Experiment gives bulk IrIn3 (P42/mnm) a band gap of 0 eV (metallic, no gap). HSEsol gives the (100) surface plane of orthorhombic IrIn3 (Pnma, orthorhombic) (11.2 Å thin film) a calculated band gap of 0.00 eV. AM05 gives hexagonal LaPtAs (P63/mmc, hexagonal) a N(E) within ~0.4 eV of EF of 0.369 states/eV per atom. DFT-PBEsol gives a Sb dopant on a Ta site (Sb_Ta) in trirutile-type nickel tantalate (sublattice concentration 1/8) a net spin magnetisation per cell of 8 Bohr magnetons and a maximum local spin moment of 1.569 Bohr magnetons. DFT-r2SCAN gives a neutral Zn vacancy (V_Zn) in tetragonal MgBeZn2O4 (I-42m, tetragonal) (40-atom simulation cell) a net spin magnetisation per cell of 2 Bohr magnetons and a maximum local spin moment of 0.302 Bohr magnetons. DFT-HSE06 predicts that the (001) surface plane of perovskite zinc metagermanate (Pnma, orthorhombic) (10.0 Å thin film) has a specific surface energy of 1.24 J m⁻². DFT-PBEsol predicts that the (11-20) surface plane of rhombohedral ordered InP0.6As0.4 (R-3m, rhombohedral) (5.8 Å thin film) has a N(E) within ~0.2 eV of EF of 0.497 states/eV per atom. DFT-r2SCAN predicts that the (010) surface plane of orthorhombic VWMo2Si8 (Cmm2, orthorhombic) (7.8 Å thin film) has an average nearest-neighbour interatomic distance of 2.498 Å, a distance between the top and bottom atomic planes of the slab of 6.352 Å and a minimum nearest-neighbour distance of 2.448 Å. DFT-HSE06 gives monoclinic Ba4GeTeBr2 (P2/m, monoclinic) a calculated band gap of 0.56 eV. HSEsol predicts that a two-dimensional (2D) nanosheet of monoclinic TiSnPtS6 (Cm, monoclinic) (2-layer) has a calculated band gap of 1.68 eV. HISS predicts that a neutral Zr antisite on the Sn site (Zr_Sn) in a sheet of ZrTiSnS6 (36-atom simulation cell) has an ionization energy of 7.37 eV. PET-MAD-S 1.6 (machine-learned potential) predicts that monoclinic Cu3AgHg2Sn2Te8 (C2, monoclinic) has a B0 of 46 GPa. DFT-PBEsol gives orthorhombic La2GaTe (Cmcm, orthorhombic) (remark: without LO-TO splitting) a highest-frequency Γ mode without LO–TO splitting of 161 cm-1. rVV10 gives a two-dimensional (2D) nanosheet of triclinic BiTeSe4 (P-1, triclinic) (2-layer) a WF of 5.83 eV. DFT-PBEsol predicts that rhombohedral HfZrNbN2 (R3m, rhombohedral) has an enthalpy of formation of -1.47 eV atom⁻¹. DFT-r2SCAN gives a neutral Pd vacancy (V_Pd) (11-fold site) in tetragonal Pd5SnSe (P4/mmm, tetragonal) (28-atom simulation cell) a mean outward relaxation of the nearest neighbours around the defect of -0.019 Å and a greatest distance moved by any host atom of 0.128 Å. DFT-r2SCAN gives the (110) surface of K2GeF6 (Fm-3m) (11.6 Å film) an electron affinity (EA) of 1.81 eV. MS1 predicts that hexagonal BaPtZn (P-6m2, hexagonal) (remark: doubtful: it includes the strain energy of another functional's geometry) has an enthalpy of formation of -0.62 eV atom⁻¹. r2SCAN+D3(BJ) predicts that a sheet of IrNiSe4 (C2/m) (3 layers) has an average nearest-neighbour interatomic distance of 2.408 Å, a distance between the outermost atomic planes of 12.72 Å and an average layer spacing d_avg of 5.041 Å. MS-PBEl gives a neutral Ti vacancy (V_Ti) (15-fold site) in orthorhombic Ti3AlC (Cmcm, orthorhombic) (pure-element reservoirs, 30-atom supercell) (remark: doubtful: it includes the strain energy of another functional's geometry) an E_f of 4.33 eV. BEEF-vdW predicts that orthorhombic Ti5SiCN3 (Imm2, orthorhombic) has a N(E) within ~0.4 eV of EF of 0.460 states/eV per atom. DFT-PBEsol gives a neutral Cu vacancy (V_Cu) in orthorhombic Ba2CuGeSi2 (Fmmm, orthorhombic) (24-atom simulation cell) a N(E) within ~0.4 eV of EF of 0.424 states/eV per atom. BEEF-vdW predicts that a Sn dopant on a Ga site (Sn_Ga) (site 1 of 8) in monoclinic Ga8P2As3Sb3 (Pm, monoclinic) (sublattice concentration 1/16) has a substitutional energy of 0.89 eV. DFT-r2SCAN gives monoclinic AuSi15C16 (Cm, monoclinic) a maximum local spin moment of 0.428 Bohr magnetons. DFT-r2SCAN predicts that trigonal CaMg5As4 (P-3m1, trigonal) has a calculated band gap of 1.51 eV. DFT-PBEsol predicts that the (10-10) surface plane of hexagonal BaRh2In (P63/mmc, hexagonal) (8.0 Å thin film) has a N(E) within ~0.2 eV of EF of 0.895 states/eV per atom. rSCAN gives B5P2AsBi2 (P1) an electron effective mass m* of 0.27 mₑ. DFT (LDA) gives the (100) surface plane of monoclinic Cs2ZrCl4Br2 (C2/m, monoclinic) (12.8 Å thin film) an ionization energy of 6.22 eV. DFT-HSE06 predicts that rhombohedral SrInB2O6 (R-3, rhombohedral) has a N(E) within ~0.4 eV of EF of 0.358 states/eV per atom. DFT-PBEsol gives MgZr (P4/nmm) a N(E) within ~0.2 eV of EF of 0.696 states/eV per atom and a Fermi velocity averaged over the Fermi surface of 3.593 10⁵ m/s. DFT-PBEsol gives a Cu dopant on a Pd site (Cu_Pd) in tetragonal HfPtPd2 (P4/mmm, tetragonal) (x_Cu = 25%) a N(E) within ~0.4 eV of EF of 0.711 states/eV per atom. optB88-vdW gives tetragonal Y2FePt3Ge4 (P-4m2, tetragonal) a N(E) within ~0.4 eV of EF of 0.525 states/eV per atom. MACE-MPA-0 (machine-learned potential) predicts that an Au dopant on a Pt site (Au_Pt) (site 1 of 5) in orthorhombic Pt7Ag5 (Pmm2, orthorhombic) (sublattice concentration 1/21) has a substitutional energy of -0.02 eV.